Calculations on FePd3 [Pm-3m] (on the lattice of FeCo3) with WC yield a calculated energy gap of 0.00 eV. As measured, unstrained FePd3 (Fm-3m) has a band gap of 0 eV (a metal, no gap).

Calculations on KSrCO3F [P-6m2, #187] (ε_[0001] = +3%, uniaxial) with HSE06@PBE yield a calculated smallest direct gap of 5.897 eV. Measurements on unstrained KSrCO3F (P-6m2) find an optical gap of 6.36 eV (single crystal, UV transmission cut-off wavelength).

Calculations on Pb2SSe [P4/nmm, #129] with HSE06 yield a calculated smallest direct gap of 0.780 eV. Measurements on PbS0.5Se0.5 (alloy, Fm-3m) find a band gap of 0.33 eV (300 K).

With revTPSS, we obtain for ZrHfN2 [P4/mmm, #123] (constrained to the ZrTiN2 lattice) an electronic density of states near the Fermi level (within about 0.2 eV) of 0.287 states/eV per atom and a mean carrier speed at the Fermi energy of 10.65 10⁵ m/s.

With LDA, we obtain for GeSb2S4 [R3m] (remark: doubtful: it includes the strain energy of another functional's geometry) a formation energy of -0.30 eV atom⁻¹.

Calculations on InAlN2 [Pna2_1, #33] with PET-OMAD-S (machine-learned potential) yield a relative energy E_rel (reference: P3m1 structure) of -103.1 meV/atom.

With optB88-vdW, we obtain for Hf2ZrS5Se [P3m1, #156] (biaxially strained by +0.75% in the (0001) plane) a calculated smallest direct gap of 1.144 eV.

With PBE, we obtain for Sn3S2 [P2_1/m, #11] a formation energy of -0.19 eV atom⁻¹.

Calculations on TiWRu3Ni3 [Pmm2, #25] with PBEsol yield an electronic density of states near the Fermi level (within about 0.2 eV) of 0.965 states/eV per atom.

With PBEsol, we obtain for CoP [Fm-3m, #225] an electronic density of states near the Fermi level (within about 0.2 eV) of 0.913 states/eV per atom, a mean carrier speed at the Fermi energy of 4.359 10⁵ m/s and a relative energy E_rel (reference: Pnma structure) of 584.6 meV/atom.

With r²SCAN, we obtain for Bi4Ti3O12 [C2/m, #12] a calculated smallest direct gap of 2.847 eV.

With r2SCANh, we obtain for TiSi4C5 [R3m, #160] (at 2 GPa) a calculated smallest direct gap of 2.381 eV.

Calculations on WS3 [P4/nmm, #129] (at 1 GPa) with PBE+D3(BJ) yield a volumetric change of -3.889 %.

Calculations on RhCu [P-6m2, #187] with PBEsol yield a magnetic moment per atom of 0.24 μ_B/atom.

With PBEsol, we obtain for Fe2CoPd [P4/mmm, #123] (biaxially strained by -1.5% in the (001) plane) a magnetic moment per atom of 1.91 μ_B/atom.

Calculations on Sr3NiO4F [I4/mcm, #140] with PBE+U yield a magnetic moment per atom of 0.00 μ_B/atom.